HoIrGe2 (Immm): calculated and measured properties

### Volume
| source | value | notes |
|---|---|---|
| DFT (r2SCAN) | 18.71 Å³/atom | calculated |
| lab | 18.65 Å³/atom | diffraction |